Calculations on 8H-zinc sulfide (+1.5% uniaxial strain along [0001]) with PBE yield a unit-cell edge length a of 3.835 Å, a c-axis lattice parameter of 25.54 Å, a mass per unit volume of 3.979 g/cm³, an average nearest-neighbor distance ⟨dNN⟩ of 2.360 Å, a shortest S–neighbor distance in the first coordination shell of 2.360 Å and a longest center-to-vertex distance in the S coordination polyhedron of 2.378 Å. In the lab, unstrained ZnS (8H, P63mc) shows a = 3.82, c = 24.96 Å. In the lab, unstrained ZnS (hexagonal, P63mc) shows a density of 4.087 g/cm³ (298 K).
With PBEsol, we obtain for Ca₂N₂Zn (space group I4/mmm) a unit-cell edge length a of 3.550 Å, a c-axis lattice parameter of 12.46 Å, a mass per unit volume of 3.670 g/cm³ and an average nearest-neighbor distance ⟨dNN⟩ of 2.044 Å. In experiments on Ca2N2Zn (I4/mmm), a = 3.583, c = 12.658 Å.
Calculations on SbTe₄V (space group Pmn2₁) with PBE+D3(BJ) yield a unit-cell edge length a of 3.606 Å, a length of lattice vector b of 6.430 Å, a c-axis lattice parameter of 13.51 Å, a mass per unit volume of 7.241 g/cm³, an average nearest-neighbor distance ⟨dNN⟩ of 2.773 Å and a shortest Te–neighbor distance in the first coordination shell of 2.696 Å.
With PBEsol, we obtain for HfO₈Ti₂Zr (space group Pm) a unit-cell edge length a of 6.124 Å, a length of lattice vector b of 3.850 Å, a c-axis lattice parameter of 9.338 Å, a mass per unit volume of 3.721 g/cm³, an average nearest-neighbor distance ⟨dNN⟩ of 1.892 Å and an angle β between the conventional lattice vectors a and c of 90.02 deg.
Calculations on Ca3Ga (space group Fm-3m) (at 6 GPa) with r²SCAN yield a unit-cell edge length a of 7.417 Å, a mass per unit volume of 3.092 g/cm³, an average nearest-neighbor distance ⟨dNN⟩ of 3.212 Å, a shortest Ca–neighbor distance in the first coordination shell of 3.212 Å, a longest center-to-vertex distance in the Ca coordination polyhedron of 3.212 Å and a volumetric change of -15.84 %.
With r2SCAN+rVV10, we obtain for CPbSiTe (space group R3m) a unit-cell edge length a of 3.811 Å, a c-axis lattice parameter of 25.37 Å, a mass per unit volume of 5.851 g/cm³, an average nearest-neighbor distance ⟨dNN⟩ of 2.131 Å, a shortest Pb–neighbor distance in the first coordination shell of 2.428 Å and a longest center-to-vertex distance in the Pb coordination polyhedron of 2.428 Å.
With PBEsol, we obtain for Cu2ZnSnS4 (space group I-4) a unit-cell edge length a of 5.382 Å, a c-axis lattice parameter of 10.77 Å, a mass per unit volume of 4.678 g/cm³, an average nearest-neighbor distance ⟨dNN⟩ of 2.306 Å, a shortest S–neighbor distance in the first coordination shell of 2.280 Å and a longest center-to-vertex distance in the S coordination polyhedron of 2.442 Å. Experimentally, it has a = 5.427 Å (tetragonal) and a density of 4.49 g/cm³ (tetragonal).
With PBEsol, we obtain for Cd₃MgSe₇Zn₃ (space group R3m) (+3% biaxial strain in the (0001) plane) a unit-cell edge length a of 4.267 Å, a c-axis lattice parameter of 70.05 Å, a mass per unit volume of 5.010 g/cm³, an average nearest-neighbor distance ⟨dNN⟩ of 2.523 Å, a shortest Cd–neighbor distance in the first coordination shell of 2.627 Å and a longest center-to-vertex distance in the Cd coordination polyhedron of 2.638 Å.
Calculations on CMoTi (space group P3m1) (+1% uniaxial strain along [0001]) with PBEsol yield a unit-cell edge length a of 2.982 Å, a c-axis lattice parameter of 4.824 Å, a mass per unit volume of 6.967 g/cm³, an average nearest-neighbor distance ⟨dNN⟩ of 2.103 Å, a shortest Ti–neighbor distance in the first coordination shell of 2.099 Å and a longest center-to-vertex distance in the Ti coordination polyhedron of 2.099 Å.
With r2SCAN+D3(BJ), we obtain for Mo₂NbSe₈W (space group Pmm2) (+1.5% biaxial strain in the (010) plane) a unit-cell edge length a of 3.392 Å, a length of lattice vector b of 12.81 Å, a c-axis lattice parameter of 5.879 Å, a mass per unit volume of 7.154 g/cm³, an average nearest-neighbor distance ⟨dNN⟩ of 2.545 Å and a shortest Mo–neighbor distance in the first coordination shell of 2.539 Å.
Calculations on Cu₂GaIr (space group Fm-3m) with PBEsol yield a unit-cell edge length a of 5.903 Å, a mass per unit volume of 12.56 g/cm³, an average nearest-neighbor distance ⟨dNN⟩ of 2.556 Å, a shortest Ir–neighbor distance in the first coordination shell of 2.556 Å and a longest center-to-vertex distance in the Ir coordination polyhedron of 2.556 Å.
With PBE, we obtain for GeSi (space group P-3m1) a unit-cell edge length a of 3.952 Å, a c-axis lattice parameter of 19.58 Å, a mass per unit volume of 3.789 g/cm³, an average nearest-neighbor distance ⟨dNN⟩ of 2.423 Å, a shortest Si–neighbor distance in the first coordination shell of 2.404 Å and a longest center-to-vertex distance in the Si coordination polyhedron of 2.450 Å.
Calculations on Rh₃Tm₂V₅ (space group Ibam) with PBE yield a unit-cell edge length a of 10.01 Å, a length of lattice vector b of 11.94 Å and a c-axis lattice parameter of 5.883 Å.
With PBE, we obtain for BiPSiZn (space group R3m) a unit-cell edge length a of 4.068 Å, a c-axis lattice parameter of 21.06 Å, a mass per unit volume of 5.503 g/cm³ and an average nearest-neighbor distance ⟨dNN⟩ of 2.456 Å.
With PBEsol, we obtain for a 2D sheet of CdGeI₆ a unit-cell edge length a of 7.104 Å, an average nearest-neighbor distance ⟨dNN⟩ of 2.778 Å and a thickness t measured between outermost atomic centres of 3.273 Å.
With r²SCAN, we obtain for berlinite (aluminum phosphate) (space group P3₁21) a unit-cell edge length a of 4.951 Å, a c-axis lattice parameter of 10.97 Å, a mass per unit volume of 2.610 g/cm³, an average nearest-neighbor distance ⟨dNN⟩ of 1.560 Å and a minimum nearest-neighbour distance for Al of 1.735 Å. Measurements on it find a = 4.946, c = 10.953 Å (diffraction) and a density of 2.62 g/cm³ (berlinite (trigonal), from lattice parameters).
Calculations on AlB2-type yttrium diboride (space group P6/mmm) with PBEsol yield a unit-cell edge length a of 3.275 Å, a c-axis lattice parameter of 3.819 Å, a mass per unit volume of 5.174 g/cm³ and an average nearest-neighbor distance ⟨dNN⟩ of 2.156 Å. In experiments on it, a = 3.298, c = 3.843 Å (hexagonal) and the density is 5.05 g/cm³ (AlB2 type, calculated from lattice parameters).
With PBE+D3(BJ), we obtain for ReS₃SeSn (space group P3m1) (+2.4% uniaxial strain along [0001]) a unit-cell edge length a of 3.431 Å, a c-axis lattice parameter of 12.13 Å, a mass per unit volume of 6.447 g/cm³, an average nearest-neighbor distance ⟨dNN⟩ of 2.520 Å, a shortest Sn–neighbor distance in the first coordination shell of 2.565 Å and a longest center-to-vertex distance in the Sn coordination polyhedron of 2.702 Å.
With PBE, we obtain for MoSi₄Zr (space group P2) (-1.6% uniaxial strain along [001]) a unit-cell edge length a of 4.831 Å, a length of lattice vector b of 6.668 Å, a c-axis lattice parameter of 8.318 Å, a mass per unit volume of 5.569 g/cm³, an average nearest-neighbor distance ⟨dNN⟩ of 2.578 Å and a shortest Zr–neighbor distance in the first coordination shell of 2.643 Å.
With PBEsol, we obtain for Sn2SbCl (space group P-6m2) a unit-cell edge length a of 4.290 Å, a c-axis lattice parameter of 7.380 Å, a mass per unit volume of 5.572 g/cm³ and an average nearest-neighbor distance ⟨dNN⟩ of 3.071 Å.
With PBE+D3(BJ), we obtain for 1T-SnSe2 (space group P-3m1) (-3% uniaxial strain along [1-100]) a unit-cell edge length a of 3.762 Å, a c-axis lattice parameter of 6.078 Å, a mass per unit volume of 6.053 g/cm³, an average nearest-neighbor distance ⟨dNN⟩ of 2.698 Å, a shortest Sn–neighbor distance in the first coordination shell of 2.698 Å and a longest center-to-vertex distance in the Sn coordination polyhedron of 2.731 Å. Experiment gives unstrained SnSe2 (CdI2-type layered, P-3m1) a = 3.83 Å (single crystal, HRTEM). Experiment gives unstrained SnSe2 (trigonal, P-3m1) a density of 6.01 g/cm³.
With PBE, we obtain for a 2D sheet of HfSe₄Ta a unit-cell edge length a of 3.619 Å, a length of lattice vector b of 6.295 Å, an average nearest-neighbor distance ⟨dNN⟩ of 2.630 Å, a thickness t measured between outermost atomic centres of 3.258 Å, a shortest Hf–neighbor distance in the first coordination shell of 2.671 Å and a longest center-to-vertex distance in the Hf coordination polyhedron of 2.676 Å.
With PBEsol, we obtain for BC₂N (space group Pmm2) a unit-cell edge length a of 2.525 Å, a length of lattice vector b of 2.550 Å, a c-axis lattice parameter of 3.627 Å, a mass per unit volume of 3.472 g/cm³ and an average nearest-neighbor distance ⟨dNN⟩ of 1.544 Å.
With PBE+U, we obtain for RbVGe3O8 (space group Cm) a unit-cell edge length a of 14.06 Å, a length of lattice vector b of 2.980 Å, a c-axis lattice parameter of 9.989 Å and an angle β between the conventional lattice vectors a and c of 133.9 deg.
Calculations on CuPt-ordered GaInSb₂ (space group R3m) (at 1 GPa) with PBEsol yield a unit-cell edge length a of 4.436 Å, a c-axis lattice parameter of 21.81 Å, a mass per unit volume of 5.738 g/cm³, an average nearest-neighbor distance ⟨dNN⟩ of 2.677 Å and a mean distance between the antimony site and the 4 closest atoms of 2.721 Å.
With PBEsol, we obtain for GaInTe₂ (space group P4/mmm) a unit-cell edge length a of 4.255 Å, a c-axis lattice parameter of 5.975 Å, a mass per unit volume of 6.749 g/cm³ and an average nearest-neighbor distance ⟨dNN⟩ of 2.988 Å.
With r²SCAN, we obtain for Hf₂O₈TiV (space group Cm) (-0.75% uniaxial strain along [001]) a unit-cell edge length a of 12.64 Å, a length of lattice vector b of 3.862 Å, a c-axis lattice parameter of 6.686 Å, a mass per unit volume of 6.190 g/cm³, an average nearest-neighbor distance ⟨dNN⟩ of 1.889 Å and a shortest O–neighbor distance in the first coordination shell of 1.666 Å.
With PBEsol, we obtain for CrO₁₂W₃ (space group P4mm) (at 4 GPa) (remark: doubtful) a unit-cell edge length a of 7.360 Å, a c-axis lattice parameter of 3.905 Å, a mass per unit volume of 6.245 g/cm³, an average nearest-neighbor distance ⟨dNN⟩ of 1.777 Å and a mean distance between the chromium site and the 5 closest atoms of 1.759 Å.
Calculations on AlNbO₆Pb₂ (space group P4/mmm) with PBE yield a unit-cell edge length a of 3.986 Å, a c-axis lattice parameter of 7.899 Å, a mass per unit volume of 8.338 g/cm³, an average nearest-neighbor distance ⟨dNN⟩ of 2.108 Å, a shortest Al–neighbor distance in the first coordination shell of 1.952 Å and a longest center-to-vertex distance in the Al coordination polyhedron of 1.993 Å.
With rev-vdW-DF2, we obtain for AlGe₂SbTe₅ (space group P3m1) (at 0.5 GPa) a unit-cell edge length a of 4.170 Å, a c-axis lattice parameter of 16.79 Å, a mass per unit volume of 6.121 g/cm³, an average nearest-neighbor distance ⟨dNN⟩ of 2.904 Å, a shortest Ge–neighbor distance in the first coordination shell of 2.912 Å and a longest center-to-vertex distance in the Ge coordination polyhedron of 3.026 Å.
With PBEsol, we obtain for Cd₂Mg₂Se₃Te (space group P3m1) a unit-cell edge length a of 4.343 Å, a c-axis lattice parameter of 14.11 Å, a mass per unit volume of 4.596 g/cm³ and an average nearest-neighbor distance ⟨dNN⟩ of 2.618 Å.
Calculations on InO₃Sc (space group P6₃/mmc) (at 3 GPa) with PBEsol yield a unit-cell edge length a of 3.414 Å, a c-axis lattice parameter of 12.44 Å, a mass per unit volume of 5.494 g/cm³, an average nearest-neighbor distance ⟨dNN⟩ of 2.070 Å and a mean distance between the scandium site and the 5 closest atoms of 2.020 Å.